Within B3LYP, wolframite-type GaTaO4 (+2.4% biaxial strain in (001), no Poisson relaxation) is found to have a theoretical band gap of 5.23 eV. Experimentally, unstrained GaTaO4 (P2/c) has a band gap of 4.61 eV (powder, diffuse reflectance). Within PET-MAD-S 1.6 (machine-learned potential), W2HfSi2C5 (P3m1, trigonal) is found to have a lowest optical phonon at the zone centre (negative if imaginary) of 57.68 cm⁻¹. Mn2Ge (P63/mmc) (-0.5% biaxial strain in the (0001) plane) was studied in SevenNet-0 (machine-learned potential), where its lowest optical phonon at the zone centre (negative if imaginary) equals -109.0 cm⁻¹. BaSeSO6 (R3, rhombohedral) was studied in optPBE-vdW, where its highest zone-centre vibration of the computed cell equals 1152 cm⁻¹ and its energy of mixing from BaS2O6 and BaSe2O6 in the R3 structure equals 0.586 meV/atom. Within HSE06, MgAg2GeSe4 (I-4) is found to have a lowest optical phonon at the zone centre (negative if imaginary) of 27.28 cm⁻¹. Within TM, TaGe2 (P6222, hexagonal) (pressure: 5 GPa) is found to have a volume of 15.3 Å³ per atom. Measurements on TaGe2 (P6222) at ambient pressure find a volume of 15.79 Å³/atom (diffraction). Within PBEsol, CrSi2 (Fddd, orthorhombic) ((001) biaxial strain, ε = +2%) is found to have an energy relative to the unstrained cell of 9.102 meV/atom and a mean in-plane stress, positive in tension of 6.037 GPa. KNa3Pt2H4 (P-4m2, tetragonal) was studied in PET-OMAD-S (machine-learned potential), where its bulk modulus equals 20 GPa.